DFT results

- RbLiMn3O6 (C2): SevenNet-0+D3(BJ) (machine-learned potential) cell volume per atom 12.7 Å³/atom
- HfWSbP (Imm2), (001)-plane biaxial strain: -2.4%: PBE cell volume per atom 18.5 Å³/atom
- CuZr (Cm), (010)-plane biaxial strain: +2%: PBEsol cell volume per atom 17.2 Å³/atom
- SnMoSe4 (Pmma), at 2 GPa: rVV10 cell volume per atom 23.4 Å³/atom
- HfSSe (P3m1): optB88-vdW cell volume per atom 24.0 Å³/atom
- Cr3FeO6 (R3): MACE-MPA-0 (machine-learned potential) cell volume per atom 10.3 Å³/atom
- NaFe3O2F6 (P21/c): PBE+U cell volume per atom 11.9 Å³/atom
- Zr2Si (I4/mcm), (001)-plane biaxial strain: +1.5%: PBEsol cell volume per atom 19.3 Å³/atom [expt.: unstrained Zr2Si (I4/mcm): volume 19.39 Å³/atom (diffraction)]
- LiRhGa2 (Fm-3m): r2SCAN cell volume per atom 13.5 Å³/atom [expt.: volume 13.55 Å³/atom (diffraction)]
- β-NaHSO4: MACE-MPA-0 (machine-learned potential) cell volume per atom 12.6 Å³/atom
- AgAlSeTe (Cc), (001)-plane biaxial strain: -2.4%: PBE cell volume per atom 27.8 Å³/atom
- AgGaSeTe (P3m1), uniaxial [0001] strain of -1.6%: PBEsol cell volume per atom 21.9 Å³/atom
- B4NPSb2 (R3m): optB88-vdW cell volume per atom 14.0 Å³/atom
- Sn7Si9 (R3m), (0001)-plane biaxial strain: -3%: LDA cell volume per atom 23.9 Å³/atom
- YSc4N5 (C2/m): PET-OMAD-S (machine-learned potential) cell volume per atom 11.8 Å³/atom
- B6N5Sb (Cm): PBE cell volume per atom 8.2 Å³/atom
- YAl2Si2 (P-3m1): PET-OMat-S (machine-learned potential) cell volume per atom 20.1 Å³/atom [expt.: volume 20.06 Å³/atom (diffraction)]
- WMoN (I4_1md): PET-MAD-S 1.6 (machine-learned potential) cell volume per atom 12.0 Å³/atom
- YSc3InN5 (R3m): LDA cell volume per atom 11.8 Å³/atom
- Ti3W2Al11 (P4mm): PBEsol cell volume per atom 15.2 Å³/atom
- NiAuSn8 (C222): PBE cell volume per atom 25.3 Å³/atom
- LuAgSn (P-62m): PET-OMAD-S (machine-learned potential) cell volume per atom 21.9 Å³/atom
- FeBiBr (Pmn2_1): SevenNet-l3i5 (machine-learned potential) cell volume per atom 22.0 Å³/atom
- TiMoCu2 (P4mm): EAM (force field) (remark: doubtful: it relaxed to a cell whose proportions differ from the given one's by over 8%) cell volume per atom 14.6 Å³/atom
- In3P2As (C222_1): PET-OMat-S (machine-learned potential) cell volume per atom 27.5 Å³/atom
- α-Ti, (0001)-plane biaxial strain: -0.8%: vdW-DF-C09 cell volume per atom 16.6 Å³/atom [expt.: unstrained Ti (P63/mmc): volume 17.64 Å³/atom (diffraction)]
- Y2TaNbO8 (C2), -2.25% biaxial strain in the (100) plane: PBEsol cell volume per atom 11.7 Å³/atom
- cubic InAs (F-43m), (111)-plane biaxial strain: -1.2%: PBEsol cell volume per atom 27.8 Å³/atom [expt.: unstrained InAs (F-43m): volume 27.79 Å³/atom (diffraction)]
- B2PAs (P-4m2): LDA cell volume per atom 12.5 Å³/atom
- PdAs2O6 (P-31m): PET-OMat-S (machine-learned potential) cell volume per atom 11.1 Å³/atom
- ZrSSe (P3m1): optB88-vdW cell volume per atom 24.4 Å³/atom
- Mn5O8 (C2/m): PBEsol (remark: doubtful: this method may have relaxed the cell to another structure than the given one) cell volume per atom 10.0 Å³/atom [expt.: volume 10.42 Å³/atom (diffraction)]